First-principles data

According to CHGNet 0.3.0 (machine-learned potential), Ba2InGaO4F2 (I4/mmm) (remark: without LO-TO splitting) has a highest phonon wavenumber at q = 0 (without LO–TO splitting) of 701 cm-1.
According to GW (G₀W₀@PBE), rock salt PbTe (Fm3̄m, cubic) has a calculated band-gap energy of 1.09 eV. In experiments on PbTe (Fm-3m), the band gap is 0.32 eV (298 K).
At the DFT (PBEsol) level, trigonal AlB₂P₂As (P3m1, trigonal) shows an atomic volume of 15.0 Å³ per atom.
According to PET-OMAD-S (machine-learned potential), cubic SnPb (Fm3̄m, cubic) has a shear modulus (VRH average) of 15.08 GPa, an isotropic Young's modulus in the Voigt–Reuss–Hill (VRH) scheme of 40.89 GPa, a single-crystal elastic constant C11 of 109.1 GPa, a single-crystal elastic constant C12 of 16.18 GPa, a single-crystal elastic constant C44 of 5.39 GPa and a Poisson's ratio from the Hill-averaged bulk and shear moduli of 0.355.
According to DFT (PBE), orthorhombic ordered TaSi₀.₅Ge₀.₅ (Pmmm, orthorhombic) (at p = 6 GPa) has a density of states within about 0.2 eV of the Fermi energy of 0.417 states/eV per atom and an avg. Fermi velocity vF of 7.941 10⁵ m/s.
At the DFT (PBEsol) level, NbCrN2 (P-6m2) (remark: doubtful: it includes the strain energy of another functional's geometry) shows a formation energy from the elements of -0.86 eV/atom.
At the DFT (PBEsol) level, orthorhombic TiPtSi (F222, orthorhombic) shows a density of states within about 0.2 eV of the Fermi energy of 0.868 states/eV per atom.
According to DFT (PBE), MgSiO3 (Pbcn) has a formation energy from the elements of -2.83 eV/atom. In experiments on it, the formation enthalpy is -3087.9 kJ/mol for Mg2Si2O6 (protoenstatite, 298 K).
At the revTPSS level, tetragonal Pb₂HfSnO₆ (P4mm, tetragonal) (ordered, space group P4mm, 67% unlike pairs) (remark: doubtful: it includes the strain energy of another functional's geometry) shows an energy per atom referenced to the I4mm atomic arrangement of 5.849 meV atom⁻¹.
At the DFT (r2SCAN) level, rhombohedral Cs₆OCl₄ (R3̄c, rhombohedral) (uniaxial [0001] strain of +2%) shows an atomic volume of 39.4 Å³ per atom. As measured, unstrained Cs6OCl4 (R-3c) has a volume of 38.18 Å³/atom (diffraction).
According to DFT (PBE), tetragonal ordered Hf₀.₅Zr₀.₅Si₀.₅Ge₀.₅O₄ (I4̄m2, tetragonal) (+3% strain along the [110] axis, no transverse cell relaxation) has a calculated smallest direct gap of 4.524 eV.
At the DFT (PBEsol) level, anatase-type ZrO₂ (I4₁/amd, tetragonal) shows a ρ of 4.840 g/cc. When ZrO2 (phase not stated) is measured, the density is 6.1 g/cm³ (ceramic, hot isostatically pressed).
At the PBE+D3(BJ) level, monoclinic W₄As₃Te₂I₃ (Pm, monoclinic) shows an average nearest-neighbor distance of 2.635 Å, a lattice parameter along the a axis of 6.033 Å, a lattice parameter b of 3.442 Å and an angle between the a and c axes of the conventional cell of 91.83 °.
According to AM05, trigonal TiO₂ (P3₂21, trigonal) has an effective mass of electrons of 1.14 mₑ. Experimentally, TiO2 (anatase, I41/amd) has an electron mass of 1 m_e (approximate).
At the PBEsol+U level, BaSrMn2O6 (P-6m2) (spins ferromagnetic) shows a magnetic moment of 0.60 μB per atom.
According to PET-MAD-S 1.6 (machine-learned potential), tetragonal ordered In₀.₇₅Ga₀.₂₅P (I422, tetragonal) has an atomic volume of 19.8 Å³ per atom.
At the WC level, delta-NbN (at p = 4.5 GPa) shows a density of states within about 0.2 eV of the Fermi energy of 0.463 states/eV per atom.
According to MACE-MPA-0 (machine-learned potential), Mg2SnSiO6 (R3) has a shear modulus (VRH average) of 84.71 GPa, an isotropic Young's modulus in the Voigt–Reuss–Hill (VRH) scheme of 214.9 GPa, a single-crystal elastic constant C11 of 322.9 GPa, a single-crystal elastic constant C12 of 125.0 GPa, a single-crystal elastic constant C13 of 66.61 GPa and a single-crystal elastic constant C33 of 253.7 GPa.
According to EDIP (force field), wurtzite SiC (+1.5% equibiaxial strain in (0001), other strain components zero) has a ΔE vs. the undeformed cell of 8.160 meV atom⁻¹ and a ⟨σ∥⟩ (tension positive) of 8.251 GPa.
At the WC level, SnMoS4 (Imma) (at 1.5 GPa) shows a density of states within about 0.4 eV of the Fermi energy of 0.487 states/eV per atom.
According to PBE0, orthorhombic ordered W₀.₂₅Mo₀.₇₅Se₀.₅Te₁.₅ (Imm2, orthorhombic) (+2.25% [001]/[100] shear strain) (remark: doubtful: the k-points may have missed a band edge, or a crossing of bands) has a calculated smallest direct gap of 1.702 eV.
According to DFT (PBEsol), orthorhombic In₃PAs₂ (C222₁, orthorhombic) has a formation energy from the elements of -0.21 eV/atom.
According to PW91, orthorhombic CoNiAl₂ (Pmn2₁, orthorhombic) has a density of states within about 0.2 eV of the Fermi energy of 0.680 states/eV per atom.
According to DFT (PBEsol), a freestanding sheet of CdNi₂Br₆ (+2% in-plane uniaxial strain perpendicular to the shortest lattice vector) has an EA of 5.22 eV.